Simulation summary

Crystal  Space group  Case  Functional  Theoretical band gap [eV]  observed
TaNbSi  -  (110) film, about 9 Å thick ({112} on the underlying tetragonal axes), with Zr for the outermost Ta  DFT-HSE06  0.00  -
Sn2HgBi2  P-1  (001) surface, 17.2 Å film  HSE12  0.00  -
NaFeO6I  P312  -  HISS  3.87  -
TlHgInCl6  P312  -  DFT-HSE06  3.63  -
Y5Sc3P8  R-3m  -  N12-SX  0.00  -
MgV2O2F8  C2/m  sheet, 1 layer  HSE06+D3(BJ)  5.49  -
Au12Ge  Im-3  -  HISS  0.00  -
Ge2Si3  C2/c  (110)-oriented surface, 4.7 Å film, hydrogen-capped  DFT-HSE06  3.32  -
Cd2P3I  C2/c  (010)-oriented surface, 9.3 Å film  HSEsol  0.79  bulk Cd2P3I (C2/c): band gap 1.74 eV (powder)
Ta2W  I4/mmm  -  DFT-r2SCAN  0.00  -
Ir2Rh  I4/mmm  (100)-oriented surface, 4.0 Å film  DFT-PBEsol  0.00  -
CdHgS2  R-3m  (10-10)-oriented surface, 7.1 Å film  PBEsol+D3(BJ)  0.29  -
CaScZnGa  F-43m  (110)-oriented surface, 12.2 Å film  DFT-r2SCAN  0.00  -
KNa2VSe4  I-42m  -  DFT-HSE06  1.92  -
YRu2CP  Cmcm  (100)-oriented surface, 3.7 Å film  HSE03  0.00  -
Pb2Sn2S3Se  R-3m  (10-10)-oriented surface, 4.8 Å film  DFT-PBEsol  0.49  -
La3AuAl3Si2  P-62m  (10-10)-oriented surface, 18.7 Å film  DFT-HSE06  0.00  -
InAl2P2Sb  P3m1  (11-20)-oriented surface, 4.1 Å film  DFT-HSE06  2.48  -
Ca3N2  P-3m1  (11-20)-oriented surface, 9.6 Å film  HSEsol  1.34  bulk Ca3N2 (α, anti-bixbyite, Ia-3): band gap 1.55 eV
Hf4ZrS5Se5  Cm  -  mBEEF  1.07  -
La2ZnIn  P4/mmm  (110)-oriented surface, 10.6 Å film  r2SCAN+SOC  0.00  -
MgSc2Ir  Fm-3m  (110)-oriented surface, 11.7 Å film  DFT-HSE06  0.00  -
Y3CuAg2Al3  P-62m  -  DFT (LDA)  0.00  -
Sc2TiZn6  P6/mmm  (10-10)-oriented surface, 12.8 Å film  PBEsol+DMFT  0.00  -